According to r2SCAN+rVV10, a neutral Ca interstitial in CaCoGa4 (P21/m) (24-atom cell, from the pure elements) (remark: doubtful: it includes the strain energy of another functional's geometry) has a formation energy of 1.17 eV.
According to rev-vdW-DF2, the Ba2AuO2I(11-20) surface (R-3m) (8.7 Å slab) (remark: doubtful: it includes the strain energy of another functional's geometry) has a surface energy of 0.51 J/m2.
At the DFT (PBEsol) level, BaTiPt (P4/nmm) shows a volume of 25.1 Å³/atom.
According to MGGAC, the neutral Mo_{Ti} defect (next to 4 Mo, 6 Si and 2 Ti) in Ti2TaMoSi4 (Pmm2) (32-atom simulation cell) has a density of states within about 0.4 eV of the Fermi level of 0.481 states/eV per atom.
According to PBEsol+D3(BJ), ordered K1.5Rb0.5Al2As2O (P1) (remark: doubtful) has a hole mass (harmonic mean over directions) of 0.408 m_e.
According to optPBE-vdW, the neutral V_{Se} defect (site 1 of 4) in Ta3ReSe8 (Imm2) (24-site supercell, all Δμ = 0 relative to the elemental phases) (remark: doubtful: it includes the strain energy of another functional's geometry) has a formation energy of 2.86 eV.
According to r2SCAN meta-GGA, Bi substituting for Si in MgAg2SiS4 (I-42m) (1 in 4) has a lattice constant a of 5.519 Å, a lattice constant c of 11.80 Å, a mean distance from the doped site to its 4 nearest neighbours of 2.590 Å and a change in volume per atom of 3.627 %.
According to PET-OMAD-S (machine-learned potential), ordered MgSn0.5Ge0.5N2 (Pc) has a formation energy of -0.58 eV/atom.
According to DFT (PBEsol), the ZrMn2B2(100) surface (I4/mmm) (6.7 Å slab) has a net magnetic moment of 0.61 μB/atom.
According to HSE06 hybrid DFT, the VNiGa(110) surface (I4mm) (3.8 Å slab) has a theoretical band gap of 0.00 eV.
According to optPBE-vdW, V5Cr4Zn (P4/mmm) has a density of states within about 0.2 eV of the Fermi level of 0.881 states/eV per atom.
At the DFT (PBEsol) level, the neutral Ir_{Ge} defect in CaIr2SiGe (P4/nmm) (30-atom simulation cell) shows a density of states within about 0.4 eV of the Fermi level of 0.417 states/eV per atom.
At the DD-r2SCANH level, the Zr_{Al} defect in chalcopyrite copper aluminum sulfide (I-42d) (1 out of 10) (remark: doubtful) shows a theoretical widest gap near the Fermi level of 1.962 eV. In the lab, undoped CuAlS2 (chalcopyrite, I-42d) shows a band gap of 3.5 eV.
At the r2SCAN meta-GGA level, the Ag_{Mo} defect in wolframite-type magnesium molybdate (Ag doping level: 12.5%) shows a net spin moment of the cell of 1 μB and a largest spin moment on one atom of 0.417 μB.
At the WC level, the Cs2Ga3(101) surface (I4/mmm) (11.6 Å slab) shows a work function of 1.38 eV.
At the HSE06 hybrid DFT level, the Ru_{Rh} defect in CaRhGe2 (C2/m) (1 out of 8) shows a substitution energy of 1.15 eV.
At the r2SCAN meta-GGA level, the (10-10) surface of Ca3PtAl3Sn2 (P-62m) (12.5 Å film) shows a surface energy of 0.91 J/m2.
At the DFT-LDA level, the Cd3Zn3S4Se2(100) surface (C2) (12.1 Å slab) shows an electron affinity of 4.43 eV.
At the r2SCAN meta-GGA level, the RhAl8(101) surface (I4/mmm) (10.7 Å slab) shows a work function of 4.27 eV.
At the r2SCAN+SOC level, the Sb_{S} defect (site 2 of 3) in a sheet of ordered SnS1.5Te0.5 (1 out of 18) (remark: doubtful) shows a work function of 5.68 eV.
At the r2SCAN meta-GGA level, K2SiAs2 (Ibam) shows a lattice constant a of 7.000 Å, a lattice constant b of 13.32 Å and a lattice constant c of 6.355 Å. In experiments on it, a = 6.999 Å (quoted from Hurng et al., on the paper's own axes).
At the DFT (PBEsol) level, MnPt3Cu (Cmcm) (remark: not the ground state) shows a lowest optical phonon at the zone centre (negative if imaginary) of 68.22 cm⁻¹.
At the HSE06 hybrid DFT level, the (010) surface of Mg3Zn3S5Se (Cm) (11.8 Å film) shows an ionization energy of 6.75 eV.
According to mBEEF, the neutral Cr_{V} defect (next to 4 Cr, 1 Mn and 9 V) in V4CrMn (P4/mmm) (24-site supercell, all Δμ = 0 relative to the elemental phases) (remark: doubtful: it includes the strain energy of another functional's geometry) has a formation energy of 0.33 eV.